Simulation summary

rev-vdW-DF2 run on Pt₂Se₃ (space group R3̄m, no. 166), -1% biaxial strain parallel to (0001) finished: atomic volume = 20 Å³/atom
MACE-MPA-0 (machine-learned potential) run on Co₄IrNiAl₂ (space group Cmmm, no. 65) finished: atomic volume = 12 Å³/atom
r2SCAN+D4 run on BiOF (space group R3̄m, no. 166) finished: atomic volume = 15 Å³/atom [experiment: BiOF (P4/nmm): volume = 14.66 Å³/atom (diffraction)]
SCAN+rVV10 run on Ir₂Rh₃Ag (space group P3m1, no. 156) finished: atomic volume = 14 Å³/atom
PET-OMAD-S (machine-learned potential) run on Ni₅GaP (space group P4/mmm, no. 123), +2% biaxial strain parallel to (100) finished: atomic volume = 11 Å³/atom
HSE06+D3 run on C₁₃H₆F₃I₂N (space group P2₁2₁2₁, no. 19), at 2 gigapascals finished: atomic volume = 12 Å³/atom [experiment: C13H6F3I2N (P212121) at ambient pressure: volume = 13.91 Å³/atom (120 K, diffraction)]
r2SCAN+D3(BJ) run on H2VO3 (space group C2/c), spins ferromagnetic finished: atomic volume = 8 Å³/atom
DFT-LDA run on CaMg₅As₄ (space group P3̄m1, no. 164) finished: atomic volume = 21 Å³/atom
DFT (PBEsol) run on ZrIrAs (space group P4/nmm, no. 129) finished: atomic volume = 20 Å³/atom
rev-vdW-DF2 run on Nb3PtS8 (space group P-3m1) finished: atomic volume = 19 Å³/atom
DFT (PBEsol) run on MgNbRuAl (space group F-43m) finished: atomic volume = 15 Å³/atom
DFT (r2SCAN) run on GeC (space group P3m1, no. 156), at 4 gigapascals finished: atomic volume = 12 Å³/atom
DFT (r2SCAN) run on Cd₄HgSe₂Te₃ (space group R3m, no. 160), at 2 gigapascals finished: atomic volume = 31 Å³/atom
HSE06+D3(BJ) run on C₄H₄N₆S₂ (space group C2/c, no. 15), at 2 gigapascals finished: atomic volume = 10 Å³/atom [experiment: C4H4N6S2 (C2/c) at ambient pressure: volume = 11.82 Å³/atom (293 K, diffraction)]
GFN1-xTB (tight binding) run on Nb₈Ni (space group I4/mmm, no. 139) finished: atomic volume = 19 Å³/atom
DFT (PBEsol) run on SrMoO₄ (space group I4₁/a, no. 88), at 16 gigapascals finished: atomic volume = 12 Å³/atom [experiment: SrMoO4 (I41/a) at ambient pressure: volume = 14.59 Å³/atom (diffraction)]